Computed values

We ran r²SCAN+SOC on TiAgCo2 [P4/mmm, tetragonal] (remark: doubtful) and found that its calculated electronic band gap is 0.00 eV.
Measurements on unstrained Co3N (hexagonal close-packed) find a density of 7.92 g/cm³. We ran GGA-PBEsol on Co3N [P6322] (-1% biaxial strain in the (11-20) plane) and found that its a is 4.443 Å, its unit-cell edge length c is 4.231 Å, its density is 8.673 g/cm3, its mean nearest-neighbor separation is 1.838 Å, its d_min(Co–first shell) is 1.838 Å and its longest Co bond length in the first coordination shell is 1.849 Å.
When VMn2Si [P4/mmm, tetragonal] (+3% (001) biaxial strain, out-of-plane dimension fixed) is calculated with PBEsol+SOC, the calculated electronic band gap is 0.00 eV.
When CsNaBr2 [P4/nmm, tetragonal] (-1.5% (001) biaxial strain) is calculated with GGA-PBEsol, the average volume per atom is 36.6 Å^3/atom.
We ran SCAN on cubic perovskite ScRh3B and found that its electronic density of states near the Fermi level (within about 0.2 eV) is 0.605 states/eV per atom.
We ran r²SCAN on WAl2Mo2C5 [R3m, rhombohedral] and found that its average volume per atom is 10.1 Å^3/atom.
When Ag3Zn [Pm-3m, cubic] (lattice fixed to that of Ag3Hg) is calculated with GGA-PBEsol, the lowest ω_opt(Γ) (< 0 if imaginary) is 80.31 1/cm.
We ran MACE-MPA-0 (machine-learned potential) on NbCr4Al3 [P4/mmm, tetragonal] and found that its bulk modulus K is 130 GPa.
When SiSn [P-3m1, trigonal] is calculated with GGA-PBEsol, the average volume per atom is 26.9 Å^3/atom.
We ran r²SCAN on GeSi4C [Imm2, orthorhombic] (uniaxial strain ε = +1.6% along [010]) and found that its longest Si bond length in the first coordination shell is 2.412 Å and its average strain perpendicular to the loading direction is -0.345 %.
When SrMg6Al2 [P4/mmm, tetragonal] is calculated with GGA-PBEsol (remark: without LO-TO splitting), the highest optical phonon frequency at Γ is 324 1/cm.
When AuAg4CuSn4 [Pm, monoclinic] (+1% (001) biaxial strain) is calculated with GGA-PBEsol, the longest Au bond length in the first coordination shell is 3.148 Å and the εzz (z normal to the (001) plane) is -1.311 %.
When SnGeSeTe [Pm] (-1.5% biaxial strain in the (001) plane) is calculated with r²SCAN+rVV10, the a is 4.653 Å, the cell parameter along the b axis is 4.042 Å, the unit-cell edge length c is 11.61 Å, the density is 6.053 g/cm3, the mean nearest-neighbor separation is 2.695 Å and the d_min(Ge–first shell) is 2.523 Å.
When theta-tantalum mononitride is calculated with GGA-PBEsol, the electronic density of states near the Fermi level (within about 0.2 eV) is 0.035 states/eV per atom.
When KTlInF7 [Immm] (Imm2 order with 100% unlike pairs) is calculated with GGA-PBEsol, the enthalpy of formation is -2.32 eV/atom.
When BaAg4Se3 [Cmcm, orthorhombic] is calculated with GGA-PBEsol, the calculated electronic band gap is 0.00 eV.
Experimentally, GaTe0.5Se0.5 (alloy, monoclinic, C2/m) has a band gap of 1.8 eV (nanostructure, photoluminescence). We ran HSE06@PBE on Ga2TeSe [P6_3mc, hexagonal] (-1.6% (0001) biaxial strain) and found that its calculated smallest valence-to-conduction band gap at the same k-point is 1.446 eV.
We ran GGA-PBEsol on PbCr2O5 [P2_1/m, monoclinic] (remark: not the ground state) and found that its average volume per atom is 13.0 Å^3/atom.
We ran DFT-LDA on AgGe2Te3 [C2/c] (-1% biaxial strain in the (010) plane) and found that its electronic density of states near the Fermi level (within about 0.4 eV) is 0.441 states/eV per atom.
When TiCoNi2Ge2 [P4mm] (on the lattice of TiPdNi2Ge2) is calculated with HISS, the total magnetic moment per atom is 0.58 μB per atom.
We ran GGA-PBEsol on CdMnS2 [Cm, monoclinic] (+1% (100) biaxial strain, out-of-plane dimension fixed) and found that its conduction-band effective mass is 0.24 m0.
When P (Cmce) is measured, the volume is 19.03 Å³/atom (293 K, diffraction). We ran r²SCAN+D3(BJ) on phosphorus [Pm-3m, cubic] (remark: doubtful) and found that its average volume per atom is 14.1 Å^3/atom.
We ran SCAN on an isolated sheet of Sb4S3Se3 (in-plane strain: +1%, biaxial) (remark: doubtful) and found that its ionization potential (IP) is 5.72 eV.
When Ba2CaB6O12 [R-3, rhombohedral] is calculated with GGA-PBEsol, the calculated smallest valence-to-conduction band gap at the same k-point is 5.381 eV.
When Rb2Cd2SbBi [P4mm, tetragonal] (lattice fixed to that of Rb2Cd2AsBi) is calculated with MVS, the calculated smallest valence-to-conduction band gap at the same k-point is 0.613 eV.
As measured, InSe (phase not stated) has a band gap of 1.26 eV (direct). We ran HSE on rock-salt indium monoselenide [Fm-3m, cubic] and found that its calculated electronic band gap is 0.00 eV.
We ran PET-OMat-S (machine-learned potential) on SnSi7C2Ge6 [R3m, rhombohedral] and found that its lowest ω_opt(Γ) (< 0 if imaginary) is 40.23 1/cm.
We ran r²SCAN on Mn2IrO4 [Imma] (Imma order with 46% unlike pairs) (remark: not the ground state) and found that its density is 7.763 g/cm3, its mean nearest-neighbor separation is 2.042 Å, its a is 5.798 Å, its cell parameter along the b axis is 6.403 Å and its unit-cell edge length c is 8.437 Å.
When güggenite (MgCu2O3) (uniaxial strain ε = +1% along [100]) is calculated with GGA-PBEsol (remark: doubtful: the average over energy may be far from the value at the Fermi level itself, and can even change the other way), the electronic density of states near the Fermi level (within about 0.4 eV) is 0.360 states/eV per atom.
We ran rVV10 on C12H8O4S4 [C222_1, orthorhombic] (-2.4% (001) biaxial strain) and found that its strain energy Es is 3.374 meV/atom and its mean in-plane normal stress in the tension-positive convention is -2.327 GPa.
We ran WC on Sb2Te2Se [Immm] and found that its R(589 nm) is 68.13 %, its extinction coefficient at 589 nm is 4.920, its refractive index at a wavelength of 193 nm is 1.566 and its extinction coefficient at 193 nm is 1.334.
We ran PBE0 on InBiSb2S3Te3 [Cm, monoclinic] (ordered, space group Cm, 100% unlike pairs) and found that its strong-absorption onset (α = 10 μm⁻¹) is 1.914 eV, its R(589 nm) is 50.57 %, its extinction coefficient at 589 nm is 1.336, its refractive index at a wavelength of 193 nm is 1.161 and its extinction coefficient at 193 nm is 1.817.